KCrS2O8 (P-3): calculated and measured properties

Lattice constant a: lab: 4.746 Å (1.4 K, neutron powder diffraction) | calculated: PBEsol 4.765 Å; r²SCAN 4.77 Å; HSE06 4.799 Å
Lattice constant c: lab: 7.971 Å (1.4 K, neutron powder diffraction) | calculated: HSE06 8.249 Å; PBEsol 8.053 Å; r²SCAN 8.02 Å
Net moment: lab: 0.25 μB (saturation moment per atom, powder, 1.8 K, magnetisation against field) | calculated: r²SCAN 0.25 μB/atom; HSE06 0.25 μB/atom; PBEsol+U+SOC 0.25 μB/atom; WC 0.25 μB/atom; DD-r²SCANH 0.25 μB/atom; PBEsol+U 0.25 μB/atom; OFR2 0.25 μB/atom; r²SCAN+U 0.25 μB/atom; PBEsol 0.25 μB/atom